{"compound": "CdHg₂Zn₅S₈", "space_group": "Pm, no. 6", "method": "HSE06@PBE", "calculated bandgap energy [eV]": 2.11}
{"compound": "FeNiO₂", "space_group": "P4/mmm, no. 123", "method": "revPBE", "calculated bandgap energy [eV]": 0.00}
{"compound": "PbCdTe₂", "space_group": "R3̄m, no. 166", "system": "(112̄0) slab, 6.5 Å film", "method": "LDA", "remark": "doubtful: the gap is so narrow that the bands may be crossed or inverted", "calculated bandgap energy [eV]": 0.03}
{"compound": "LiCd", "system": "(111) film, about 8 Å thick, with In for the outermost Cd", "method": "PBEsol", "calculated bandgap energy [eV]": 0.00}
{"compound": "rutile tin(IV) oxide", "space_group": "P4₂/mnm, no. 136", "method": "PBEsol", "calculated bandgap energy [eV]": 0.88, "experiment": "band gap 3.6 eV (300 K, optical)"}
{"compound": "In2PBr", "space_group": "Pmn21", "system": "sheet, 2 layers", "method": "HSE06@PBE", "remark": "doubtful: the k-points may have missed a band edge, or a crossing of bands", "calculated bandgap energy [eV]": 0.73}
{"compound": "MgZn4S2O3", "space_group": "Cm", "method": "r2SCAN", "calculated bandgap energy [eV]": 1.36}
{"compound": "rock salt cadmium monoxide", "method": "HSE06", "calculated bandgap energy [eV]": 0.86, "experiment": "optical gap 2.1 eV (mostly optical gaps, may exceed electronic gap)"}
{"compound": "SrCaFe4As4", "space_group": "Cmmm", "method": "LAK", "calculated bandgap energy [eV]": 0.00}
{"compound": "diamond (carbon)", "system": "(111) slab, 22.6 Å film, hydrogen-capped", "method": "HSE06@PBE", "calculated bandgap energy [eV]": 3.18, "experiment": "bulk C (diamond, Fd-3m): band gap 5.4 eV (300 K)"}
{"compound": "w-BN", "space_group": "P63mc", "system": "(11-20) surface, 11.5 Å film", "method": "non-SCC DFTB+LJ (tight binding)", "calculated bandgap energy [eV]": 4.34, "experiment": "bulk BN (hexagonal, P63/mmc): band gap 6.4 eV (approximate)"}
{"compound": "Hf₃AlN", "space_group": "Cmcm, no. 63", "system": "(110) slab, 6.3 Å film", "method": "RPBE", "calculated bandgap energy [eV]": 0.00}
{"compound": "Sn₂Ge₂SeTe₃", "space_group": "Cm, no. 8", "method": "PBE", "calculated bandgap energy [eV]": 0.25}
{"compound": "GaAlNAs", "space_group": "P3m1", "method": "LDA", "calculated bandgap energy [eV]": 0.00}
{"compound": "lutetium oxide fluoride (LuOF)", "space_group": "R3̄m, no. 166", "system": "(0001) slab, 18.6 Å film", "method": "HSE06@PBE", "calculated bandgap energy [eV]": 6.19}
{"compound": "SnPb₂SiCGe₃", "space_group": "Amm2, no. 38", "system": "(010) slab, 12.4 Å film", "method": "PBEsol", "calculated bandgap energy [eV]": 0.00}